PtCuGaCd [F-43m, No. 216] was studied in MACE-MPA-0 (machine-learned potential), where its volume equals 16 Å³/atom.
Within SOGGA, Ti3NbW2Ag2 [Pmm2, No. 25] (at 3 GPa) is found to have a volume of 16 Å³/atom.
Cd5Hg2STe6 [Cm, No. 8] (-1.2% biaxial strain in the (001) plane) was studied in GGA-PBEsol, where its volume equals 32 Å³/atom.
Within HSE06, Mg4IrPtAl2 [P-6m2] (+1% biaxial strain in the (0001) plane) is found to have a volume of 18 Å³/atom.
CrIrTe [Cmcm, No. 63] was studied in SCAN+rVV10, where its volume equals 20 Å³/atom.
When unstrained Zr3O (R-3c) is measured, the volume is 17.83 Å³/atom (diffraction). Zr3O [P6_322, No. 182] (-1% biaxial strain in the (0001) plane) was studied in r²SCAN, where its volume equals 18 Å³/atom.
As measured, Ge3Bi2Te6 (R3m) at ambient pressure has a volume of 28.37 Å³/atom (diffraction). Ge3Bi2Te6 [R3m, No. 160] (at 4 GPa) was studied in rVV10, where its volume equals 29 Å³/atom.
Within PET-OMat-S (machine-learned potential), VFeNi2 [P4/mmm, No. 123] (-0.5% biaxial strain in the (001) plane) is found to have a volume of 11 Å³/atom.
TiTaNb2W4 [C2/m, No. 12] was studied in r²SCAN, where its volume equals 17 Å³/atom.
Nb4WCr3N4 [Amm2] (-0.5% uniaxial strain along [100]) was studied in r²SCAN, where its volume equals 11 Å³/atom.
Within r²SCAN, LiMgPdPb [F-43m, No. 216] is found to have a volume of 18 Å³/atom.
Pt3ZrTeSe7 [P3m1] was studied in r2SCAN+D3(BJ), where its volume equals 23 Å³/atom.
Within r²SCAN, Cd2SeTe [P-4m2] (+1% uniaxial strain along [100]) is found to have a volume of 32 Å³/atom.
In the lab, BaAg2SnSe4 (I222) shows a volume of 27.81 Å³/atom (298 K, diffraction). BaAg2SnSe4 [I-42m, No. 121] was studied in mBEEF, where its volume equals 29 Å³/atom.
Within Stillinger-Weber (force field), Hg2Zn4S3Se3 [P3m1, No. 156] is found to have a volume of 23 Å³/atom.
Within MEAM (force field), Mn3CoFe6Ni6 [I4mm, No. 107] is found to have a volume of 12 Å³/atom.
YIrIn [C2/m, No. 12] was studied in PET-OMat-S (machine-learned potential) (remark: doubtful: it relaxed to a cell whose proportions differ from the given one's by over 8%), where its volume equals 23 Å³/atom.
Within GGA-PBEsol, Ga2NSb [P3m1, No. 156] is found to have a volume of 19 Å³/atom.
Within PET-OMat-S (machine-learned potential), HfZrB4 [P6/mmm, No. 191] (-2% biaxial strain in the (10-10) plane) is found to have a volume of 10 Å³/atom.
Within PET-OMat-S (machine-learned potential), Pt4GeTe5 [R-3m, No. 166] is found to have a volume of 23 Å³/atom.
Within GGA-PBEsol, Ta2OsIr2NiZn2 [C222, No. 21] (at 10 GPa) is found to have a volume of 14 Å³/atom.
In5AsSb4 [R-3m, No. 166] (at 6 GPa) was studied in r²SCAN, where its volume equals 25 Å³/atom.
Within r²SCAN, ScB3N4 [Amm2, No. 38] (Ima2 order) is found to have a volume of 8 Å³/atom.
Zr6AuSn [Pm-3, No. 200] was studied in AM05, where its volume equals 21 Å³/atom.
RaIrPdSe6 [P-6m2, No. 187] was studied in r²SCAN (remark: doubtful: the cell's symmetry or starting geometry may have kept it from a lower structure), where its volume equals 28 Å³/atom.
Within GGA-PBEsol, La4RhAu2In [R-3m] (at 3 GPa) is found to have a volume of 25 Å³/atom.
Within r²SCAN, Ti2Pt8Zn3InGa2 [I4/mmm, No. 139] is found to have a volume of 15 Å³/atom.
Within rev-vdW-DF2, SnI2 (tin(II) iodide) [Pnma, No. 62] is found to have a volume of 39 Å³/atom.
IrSeF [P3m1, No. 156] was studied in HSE06+D3, where its volume equals 17 Å³/atom.
Within GGA-PBEsol, Ga4NP2As [Pmm2] is found to have a volume of 18 Å³/atom.
Measurements on unstrained ScVO4 (I41/amd) find a volume of 11.72 Å³/atom (diffraction). zircon-type ScVO4 [I41/amd] (-3.6% uniaxial strain along [001]) was studied in vdW-DF3-opt2, where its volume equals 12 Å³/atom.
PtTi2Se2Te4 [P-6m2] was studied in r2SCAN+rVV10, where its volume equals 27 Å³/atom.